DFT results

Compound; Symmetry; Functional; V/N [Å³ per atom]; measured
LaRhZnIn3; Pmma; r2SCAN; 22.0; -
AcAlI; P-3m1; r2SCAN+rVV10; 36.0; -
La2AgAu; Pmc21; r2SCAN; 28.1; -
La2Ir4Sb3As; P-4m2; r2SCAN; 21.1; -
Ba2Cu4SnGe3; P-4m2; r2SCAN; 20.8; -
Ca2PdIn3; P63/mmc; r2SCAN; 23.9; -
marcasite-type NiSb2; -; r2SCAN; 21.1; volume = 20.95 Å³/atom (diffraction)
Y2CoGa2; C2/m; r2SCAN; 20.6; -
ScV2Ni9; P4/mmm; r2SCAN; 11.4; -
Sc3In7; C2/m; r2SCAN; 22.7; -
ZnFeSi4O10; P4/ncc; r2SCAN+U; 12.1; -
Cs3PmHo2S6; C2/m; r2SCAN+rVV10; 28.9; -
LiYPaS4; Imma; r2SCAN+rVV10; 25.4; -
TlCr3O8; P-3; r2SCAN+U; 14.8; -
RbCd4As2P; R-3m; r2SCAN+rVV10; 26.1; -
Ac2MnSbS6; P21/c; r2SCAN; 24.1; -
Cs2PdH6; Fm-3m; r2SCAN; 20.2; -
Tl2VBr5; Cmcm; r2SCAN+U+rVV10; 32.0; -
YPd6Cu6; Immm; r2SCAN; 14.2; -
Na2CaCdF6; P21/c; r2SCAN; 14.1; -
Ba2Au4AlGe3; P-4m2; r2SCAN; 22.6; -
LaRhPdSnSb; P4/nmm; r2SCAN; 22.2; -
Be2FeF6; C2/c; r2SCAN+U; 11.5; -
Bi3Ir3O11; Pn-3; r2SCAN; 12.2; -
Ca2MgZn4Si3; P-4m2; r2SCAN; 18.4; -
CsCeSiSe4; P212121; r2SCAN+rVV10; 30.9; -
Rb2KNiBr6; P21/c; r2SCAN+U+rVV10; 32.6; -
Zr6MnAl2; P-62m; r2SCAN; 20.7; -
Sc6RuZn5; Cmmm; r2SCAN; 18.1; -
HfTiAs2; P-3m1; r2SCAN; 18.6; -
Cu2ZnGeTe2S2; Fmm2; r2SCAN; 22.6; -
Pr7C3Br10; P-1; r2SCAN+rVV10; 29.2; -